First-principles data

monoclinic Cs₂NaSc₃Hf₂S₁₀ [Cm] by r2SCAN+rVV10 => atomic volume 26.7 Å³/atom
ThCr2Si2-type BaPd₂As₂ [I4/mmm] by r2SCAN => atomic volume 21.3 Å³/atom
delta-AlO(OH) [Pmn2₁] by HSE06 => atomic volume 7.0 Å³/atom [expt.: volume = 7.05 Å³/atom (diffraction)]
monoclinic YBiWO₆ [C2] by r2SCAN => atomic volume 13.5 Å³/atom
orthorhombic ErScO₃ [Pnma] by r2SCAN => atomic volume 12.0 Å³/atom
hexagonal Al₃BC₃ [P6₃/mmc] by r2SCAN+rVV10 => atomic volume 11.3 Å³/atom
orthorhombic HfGeSi [Cmcm] by r2SCAN => atomic volume 17.0 Å³/atom
tetragonal LiCa₄Sb₂N [I4̄m2] by r2SCAN => atomic volume 23.7 Å³/atom
LaAlSi [P63/mmc] by r2SCAN => atomic volume 23.1 Å³/atom
Sc2WO6 [Pbcn] by r2SCAN => atomic volume 11.5 Å³/atom
hexagonal NaSnP [P6₃mc] by vdW-DF3-opt2 => atomic volume 25.4 Å³/atom
KAu5P2 [R3m] by r2SCAN => atomic volume 28.8 Å³/atom